* BaZrAl4Si2Ge2 in P2/m: DFT-PBE calculated band gap 0.00 eV
* BaTaSbO₆(112̄0) surface in P312, 10.7 Å film: DFT-PBEsol mean distance to the nearest neighbour 2.012 Å, distance between the film's outermost nuclei 10.24 Å, shortest distance between two atoms 1.795 Å
* Co-Ag-Al compound CoAgAl₂ in P4/mmm, (110) slab, 6.1 Å film: DFT-PBEsol density of states within about 0.2 eV of the Fermi level 0.718 states/eV per atom, largest spin moment on one atom 0.372 μB
* Lu-Al compound LuAl₃ in P6₃/mmc: DFT (r2SCAN) bulk modulus 80 GPa
* In₂AlGaO₆ (indium aluminum gallium oxide) in R3: DFT (r2SCAN) (remark: doubtful: it includes the strain energy of another functional's geometry) energy of mixing from InAlO3 and InGaO3 in the R32 structure -1.373 meV/atom
* HfCu in Pm-3m, (110) surface, 9.0 Å film: DFT-PBEsol surface energy 1.88 J/m2
* CsGaSe₃ (cesium gallium selenide) in P2₁/c: SevenNet-0 (machine-learned potential) volume 35.4 Å³/atom; vs experimental value: volume = 32.34 Å³/atom (diffraction)
* B2 MgLi in Pm3̄m: MEAM (force field) volume 19.8 Å³/atom
* Bi₂InSbSe₆ in Cm: PET-OMat-S+D3(BJ) (machine-learned potential) bulk modulus 37 GPa
* Au-In-Sn compound AuIn₂Sn₂ in C2/m, (001) slab, 6.4 Å film: revPBE (remark: doubtful: it includes the strain energy of another functional's geometry) surface energy 0.21 J/m2
* gamma-zinc chloride, antimony substitutional on zinc, 1 in 8: SevenNet-l3i5+D3(BJ) (machine-learned potential) substitution energy 1.99 eV
* Ti₂HfCN₂(010) surface in Imm2, 4.3 Å film: DFT (r2SCAN) density of states within about 0.2 eV of the Fermi level 0.472 states/eV per atom
* FeMn in P4/mmm, (101) surface, 11.9 Å film: MEAM (force field) surface energy 1.65 J/m2
* zinc-blende aluminum phosphide(110) surface, 9.7 Å film: WC ionization energy 5.53 eV
* In₃AlN₄ (indium aluminum nitride) in Cm: DFT (LDA) volume 13.8 Å³/atom
* 1T-chromium ditelluride in P3̄m1, bromine substitutional on tellurium, 1 in 18: rev-vdW-DF2 substitution energy -0.86 eV